Computed values

LDA gives the tungsten rhenium selenide WReSe4 in P-6m2 (remark: doubtful: it includes the strain energy of another functional's geometry) an E_form of -0.4 eV per atom.

r²SCAN+rVV10 predicts that the hafnium platinum silicide HfPt3Si4 in Pm has a theoretical VBM–CBM gap of 0.0 eV.

r²SCAN+D3(BJ) predicts that GaBNAs in P-6m2 has an E_form of 0.1 eV per atom.

PET-OMat-S (machine-learned potential) predicts that ReNi2Zn in Pmmm has a lowest ω_opt(Γ) (< 0 if imaginary) of 93.49 cm-1.

PET-MAD-S 1.6 (machine-learned potential) gives Sb2TiGaO6 in I4/m (at 12 GPa) a cell volume per atom of 11 Å3/atom.

r²SCAN gives KLaRu2O6 in Amm2 (remark: without LO-TO splitting) a highest phonon wavenumber at q = 0 (without LO–TO splitting) of 830 cm-1.

GGA-PBEsol predicts that smithsonite (ZnCO3) in R-3c (at 5 GPa) has a lowest ω_opt(Γ) (< 0 if imaginary) of 148.9 cm-1, an average electronic part of the relative permittivity of 3.510, a n_avg (long-wavelength limit, mean over directions) of 1.873 and a birefringence (ne − no) of -0.257. Experimentally, ZnCO3 (R-3c) at ambient pressure has a refractive index of 1.7. Experimentally, ZnCO3 (smithsonite, R-3c) at ambient pressure has a size of the birefringence of 0.228 (at 589 nm).

PBE0@PBE gives the cesium bismuth tantalum chloride Cs4BiTaCl12 in R-3m (+1% biaxial strain in the (0001) plane, other dimensions held) a theoretical VBM–CBM gap of 3.1 eV.

GGA-PBEsol predicts that the praseodymium cobalt manganese silicide PrCoMnSi2 in I-4m2 has a DOS near EF (about ±0.2 eV) of 1.986 states/eV per atom, a spin polarization near the Fermi level of -28.26 % and a maximum site-projected spin moment of 0.577 μB.

GGA-PBEsol gives YSc2Al3N6 in Amm2 a cell volume per atom of 11 Å3/atom.

HSE gives the aluminum copper indium oxide AlCu2InO4 in P-3m1 (on the lattice of ScCu2InO4) a theoretical VBM–CBM gap of 1.7 eV.

r²SCAN predicts that the copper sulfide Cu2S in Cmcm has a unit cell dimension a of 3.914 Å, a cell length b of 6.948 Å, a unit cell dimension c of 7.150 Å, a calculated density of 5.438 g cm⁻³ and an average nearest-neighbor distance of 2.201 Å. As measured, Cu2S (chalcocite, P21/c) has a density of 5.6 g/cm³ (293 K).

MACE-MPA-0 (machine-learned potential) predicts that the scandium lead niobium oxide ScPb2NbO6 in Amm2 (-3% biaxial strain in the (100) plane) has an energy difference ΔE with respect to the unstrained lattice of 13.64 meV atom⁻¹ and a mean in-plane stress σ∥ (positive = tensile) of -5.527 GPa.

HSE gives alpha-MnTe in P63/mmc (+2.4% biaxial strain in the (0001) plane, other dimensions held) a maximum site-projected spin moment of 4.431 μB. In experiments on unstrained MnTe (NiAs type, P63/mmc), the ordered moment is 5 μB (for Mn).

LDA predicts that NbTi3Si4 in Pmmm has a cell volume per atom of 14 Å3/atom.

LDA predicts that the indium aluminum oxide InAlO3 in R3m (+1.6% uniaxial strain along [0001], other dimensions held) has an energy difference ΔE with respect to the unstrained lattice of 2.912 meV atom⁻¹ and a σ (uniaxial, tension positive) of 5.393 GPa.

GGA-PBE gives ScSb3Se2Te4 in Pm (remark: doubtful: it includes the strain energy of another functional's geometry) an E_form of -0.5 eV per atom.

optB88-vdW predicts that Sn2ZrTiO6 in Pmm2 (+3% uniaxial strain along [001]) (remark: doubtful) has a harmonic mean of the directional hole effective masses of 0.583 mₑ.

r²SCAN predicts that SiC in Iba2 has a calculated density of 3.309 g cm⁻³, an average nearest-neighbor distance of 1.758 Å, a unit cell dimension a of 5.402 Å, a cell length b of 5.520 Å, a unit cell dimension c of 5.398 Å and a mean distance d_avg of the 4 nearest atoms from the C site of 1.863 Å. In experiments on SiC (hexagonal, P63mc), the density is 3.21 g/cm³ (293 K).

GGA-PBE predicts that the hafnium zirconium nitride HfZrN in Cmmm (-3.6% biaxial strain in the (100) plane) has a DOS near EF (about ±0.2 eV) of 0.456 states/eV per atom and a mean in-plane stress σ∥ (positive = tensile) of -17.06 GPa.

GGA-PBE predicts that the hafnium zirconium vanadium silicide Hf2ZrVSi4 in Pmmm (at 12 GPa) has a cell volume per atom of 15 Å3/atom.

HSE06@PBE predicts that MgZn3O4 in P3m1 (-2% biaxial strain in the (0001) plane) has a theoretical minimum direct band gap of 2.987 eV. In the lab, MgZn3O4 (alloy, P63mc) shows a band gap of 3.83 eV (film, optical absorption).

GGA-PBEsol predicts that the platinum silicide Pt2Si in P63/mmc (at 8 GPa) has a unit cell dimension a of 4.088 Å, a calculated density of 16.49 g cm⁻³, an average nearest-neighbor distance of 2.498 Å, a shortest Pt–X distance (X in the first shell) of 2.360 Å and a ΔV/V of -3.835 %. In experiments on Pt2Si (I4/mmm) at ambient pressure, the density is 16.268 g/cm³ (X-ray).

PET-OMAD-S (machine-learned potential) gives Hf2ZrBC2 in P3m1 an E_form of -0.8 eV per atom.